1. PtCoGeSi [P2_1, No. 4]: PET-OMat-S (machine-learned potential) (remark: without LO-TO splitting) highest-frequency Γ mode without LO–TO splitting 374 cm⁻¹
2. TiZrSe4 [P2/c, No. 13]: GGA-PBEsol (remark: without LO-TO splitting) highest-frequency Γ mode without LO–TO splitting 259 cm⁻¹
3. cubic strontium titanium oxide [Pm-3m, No. 221], under biaxial strain of +2.4% in the (110) plane: RPBE (remark: without LO-TO splitting) highest-frequency Γ mode without LO–TO splitting 496 cm⁻¹ [measured: unstrained SrTiO3 (cubic perovskite, Pm-3m): highest zone-centre phonon 546 cm⁻¹ (earlier experimental reports)]
4. hexagonal close-packed iridium, -3% equibiaxial strain in (0001), other strain components zero: GFN1-xTB (tight binding) (remark: without LO-TO splitting) highest-frequency Γ mode without LO–TO splitting 130 cm⁻¹
5. In6ClBr5 [C2/m, No. 12]: SevenNet-l3i5 (machine-learned potential) (remark: without LO-TO splitting) highest-frequency Γ mode without LO–TO splitting 80 cm⁻¹
6. MoRe2O9 [Cmmm, No. 65]: MACE-MPA-0 (machine-learned potential) (remark: without LO-TO splitting) highest-frequency Γ mode without LO–TO splitting 770 cm⁻¹
7. In4P3Sb [Amm2, No. 38]: SevenNet-0 (machine-learned potential) (remark: without LO-TO splitting) highest-frequency Γ mode without LO–TO splitting 284 cm⁻¹
8. GaInSe2 [P-6m2, No. 187]: PBE+D3(BJ) (remark: without LO-TO splitting) highest-frequency Γ mode without LO–TO splitting 290 cm⁻¹
9. rock-salt caesium bromide [Fm-3m, No. 225], -4.5% equibiaxial strain in (001), other strain components zero: r²SCAN (remark: without LO-TO splitting) highest-frequency Γ mode without LO–TO splitting 103 cm⁻¹ [measured: unstrained CsBr (Pm-3m): highest zone-centre phonon 76.39 cm⁻¹ (measured phonon dispersion)]
10. wurtzite lithium fluoride [P6_3mc, No. 186]: DFT-LDA (remark: without LO-TO splitting) highest-frequency Γ mode without LO–TO splitting 556 cm⁻¹ [measured: LiF (Fm-3m): highest zone-centre phonon 305.2 cm⁻¹]
11. GeSi9 [I-4, No. 82]: MACE-MPA-0 (machine-learned potential) (remark: without LO-TO splitting) highest-frequency Γ mode without LO–TO splitting 414 cm⁻¹
12. HfZrN2 [P-6m2], -2.4% biaxial strain in the (0001) plane: GGA-PBEsol (remark: without LO-TO splitting) highest-frequency Γ mode without LO–TO splitting 661 cm⁻¹
13. NiPtFe2 [I4/mmm, No. 139]: EAM (force field) (remark: without LO-TO splitting) highest-frequency Γ mode without LO–TO splitting 269 cm⁻¹
14. RhNiCuAl3 [Cmcm]: SevenNet-0 (machine-learned potential) (remark: doubtful: it relaxed to a cell whose proportions differ from the given one's by over 8%; without LO-TO splitting) highest-frequency Γ mode without LO–TO splitting 364 cm⁻¹
15. MgLiRbF4 [P4/mmm, No. 123]: SevenNet-0 (machine-learned potential) (remark: without LO-TO splitting) highest-frequency Γ mode without LO–TO splitting 515 cm⁻¹
16. In2Ge2O5 [P-3m1, No. 164]: rVV10 (remark: without LO-TO splitting) highest-frequency Γ mode without LO–TO splitting 463 cm⁻¹
17. zinc-blende indium monophosphide [F-43m, No. 216], uniaxially strained by -2% along [110]: Vashishta (force field) (remark: without LO-TO splitting) highest-frequency Γ mode without LO–TO splitting 327 cm⁻¹ [measured: unstrained InP (zinc blende, F-43m): highest zone-centre phonon 305 cm⁻¹ (single crystal, 300 K, Raman scattering)]
18. BiGaCu6 [Pmm2, No. 25]: PET-OMat-S (machine-learned potential) (remark: without LO-TO splitting) highest-frequency Γ mode without LO–TO splitting 225 cm⁻¹
19. PtCoRu2Si8 [P4mm, No. 99]: MACE-MPA-0 (machine-learned potential) (remark: without LO-TO splitting) highest-frequency Γ mode without LO–TO splitting 358 cm⁻¹
20. Mo3W4N7 [P3m1, No. 156]: PET-OMat-S (machine-learned potential) (remark: without LO-TO splitting) highest-frequency Γ mode without LO–TO splitting 525 cm⁻¹
21. AlScP2 [P3m1, No. 156], at 2 GPa: GGA-PBE (remark: without LO-TO splitting) highest-frequency Γ mode without LO–TO splitting 394 cm⁻¹
22. AlAg [P-6m2, No. 187], uniaxially strained by +0.8% along [0001]: SevenNet-0 (machine-learned potential) (remark: without LO-TO splitting) highest-frequency Γ mode without LO–TO splitting 240 cm⁻¹
23. Ti2ScKO6 [I-42m, No. 121]: GGA-PBEsol (remark: without LO-TO splitting) highest-frequency Γ mode without LO–TO splitting 792 cm⁻¹
24. Si3C [R3m], -3% uniaxial strain along [0001], other dimensions held: GGA-PBEsol (remark: doubtful: the k-mesh, or the interpolation on it, may be too coarse; without LO-TO splitting) highest-frequency Γ mode without LO–TO splitting 754 cm⁻¹
25. Cu2FCl [P4/mmm, No. 123]: GGA-PBEsol (remark: without LO-TO splitting) highest-frequency Γ mode without LO–TO splitting 328 cm⁻¹
26. Ni2Ta [I4/mmm, No. 139], +2.25% equibiaxial strain in (100), other strain components zero: MACE-MPA-0 (machine-learned potential) (remark: without LO-TO splitting) highest-frequency Γ mode without LO–TO splitting 202 cm⁻¹
27. Sc2B3N5 [R3m, No. 160]: PET-OMAD-S (machine-learned potential) (remark: without LO-TO splitting) highest-frequency Γ mode without LO–TO splitting 1142 cm⁻¹
28. Y4PSe3 [Pm-3m, No. 221]: GGA-PBE (remark: without LO-TO splitting) highest-frequency Γ mode without LO–TO splitting 253 cm⁻¹
29. CsCl-type LaAg [Pm-3m, No. 221], under biaxial strain of +2% in the (001) plane: GGA-PBE (remark: without LO-TO splitting) highest-frequency Γ mode without LO–TO splitting 94 cm⁻¹
30. Ni9CoFe2 [Cmmm, No. 65]: MACE-MPA-0 (machine-learned potential) (remark: without LO-TO splitting) highest-frequency Γ mode without LO–TO splitting 265 cm⁻¹
31. cubic CaTiO3 [Pm-3m], at 8 GPa: BLYP (remark: without LO-TO splitting) highest-frequency Γ mode without LO–TO splitting 605 cm⁻¹
32. 1T-HfS2 [P-3m1], -3% biaxial strain in the (0001) plane: PBE+D3(BJ) (remark: without LO-TO splitting) highest-frequency Γ mode without LO–TO splitting 350 cm⁻¹ [measured: unstrained HfS2 (1T, P-3m1): highest zone-centre phonon 340.2 cm⁻¹ (300 K, Raman scattering)]